{"formula": "trigonal AuCuBr2", "sg": "P3m1, No. 156", "xc": "PET-OMat-S (machine-learned potential)", "average volume per atom [Å^3/atom]": 26.2}
{"formula": "Ge5SiN8", "sg": "R-3m", "case": "-2.4% uniaxial strain along [1-100]", "xc": "DFT-LDA", "average volume per atom [Å^3/atom]": 9.2}
{"formula": "cubic vanadium ditelluride", "sg": "Pa-3, No. 205", "measured": "VTe2 (C2/m): volume = 24.47 Å³/atom (diffraction)", "xc": "r2SCAN meta-GGA", "average volume per atom [Å^3/atom]": 26.1}
{"formula": "orthorhombic Hf2ZrRuN4", "sg": "Pmmm, No. 47", "case": "+1.6% equibiaxial strain in (001)", "xc": "PET-MAD-S 1.6 (machine-learned potential)", "average volume per atom [Å^3/atom]": 11.5}
{"formula": "hexagonal In2CO", "sg": "P-6m2, No. 187", "xc": "DFT-LDA", "average volume per atom [Å^3/atom]": 14.9}
{"formula": "orthorhombic Sc4YN5", "sg": "Immm, No. 71", "xc": "DFT (PBEsol)", "average volume per atom [Å^3/atom]": 11.8}
{"formula": "trigonal SnHf3Se2Te6", "sg": "P3m1, No. 156", "xc": "rev-vdW-DF2", "average volume per atom [Å^3/atom]": 29.1}
{"formula": "rhombohedral Hf4WSi5", "sg": "R-3m, No. 166", "xc": "r2SCAN meta-GGA", "average volume per atom [Å^3/atom]": 18.3}
{"formula": "triclinic Cs4NiO3", "sg": "P-1, No. 2", "xc": "PBE+U", "average volume per atom [Å^3/atom]": 27.2}
{"formula": "GeSi5", "sg": "C2/m", "xc": "DFT (PBEsol)", "average volume per atom [Å^3/atom]": 20.5}
{"formula": "rhombohedral NaLiNb2O6", "sg": "R3, No. 146", "xc": "MACE-MPA-0 (machine-learned potential)", "average volume per atom [Å^3/atom]": 12.0}
{"formula": "orthorhombic PbCaH4", "sg": "Pmn2_1, No. 31", "xc": "r2SCAN meta-GGA", "average volume per atom [Å^3/atom]": 13.0}
{"formula": "Zn2SSe", "sg": "P-4m2", "case": "+2% biaxial strain in the (001) plane", "xc": "CHGNet 0.3.0 (machine-learned potential)", "average volume per atom [Å^3/atom]": 22.1}
{"formula": "Ba2FeAlO5", "sg": "Imma", "xc": "PBE+U", "average volume per atom [Å^3/atom]": 14.6}
{"formula": "cubic NiCr2Se4", "sg": "Fd-3m, No. 227", "case": "-1.5% uniaxial strain parallel to [001]", "xc": "DFT (PBE)", "remark": "doubtful", "average volume per atom [Å^3/atom]": 19.4}
{"formula": "hexagonal TaMoS4", "sg": "P-6m2, No. 187", "case": "+1% equibiaxial strain in (0001)", "xc": "optB88-vdW", "average volume per atom [Å^3/atom]": 19.4}
{"formula": "CoTi2O4", "sg": "Fd-3m", "xc": "PBE+U", "average volume per atom [Å^3/atom]": 11.1}
{"formula": "orthorhombic divanadium hydride", "sg": "C222, No. 21", "case": "-0.8% equibiaxial strain in (100)", "xc": "DFT (PBE)", "average volume per atom [Å^3/atom]": 9.8}
{"formula": "rhombohedral MgSiPAs", "sg": "R3m, No. 160", "case": "+1.5% equibiaxial strain in (0001)", "xc": "PBE+D3(BJ)", "average volume per atom [Å^3/atom]": 22.6}
{"formula": "orthorhombic RuWO5", "sg": "Amm2, No. 38", "case": "+2.25% equibiaxial strain in (010)", "xc": "DFT (PBEsol)", "average volume per atom [Å^3/atom]": 13.2}
{"formula": "vacancy-ordered double perovskite cesium hexachlorotungstate(IV)", "measured": "volume = 29.87 Å³/atom (293 K, diffraction)", "xc": "AM05", "average volume per atom [Å^3/atom]": 31.7}
{"formula": "monoclinic La2ScInO6", "sg": "P2_1/c, No. 14", "case": "-2.4% equibiaxial strain in (001)", "xc": "DFT (PBEsol)", "average volume per atom [Å^3/atom]": 13.2}
{"formula": "tetragonal GeBiSbS4", "sg": "I-4m2, No. 119", "case": "pressurized to 8 GPa", "xc": "DFT (PBEsol)", "average volume per atom [Å^3/atom]": 20.9}
{"formula": "tetragonal BaCaTi2O6", "sg": "P4/mmm, No. 123", "case": "+3% equibiaxial strain in (001)", "xc": "PET-MAD-S 1.6 (machine-learned potential)", "average volume per atom [Å^3/atom]": 12.6}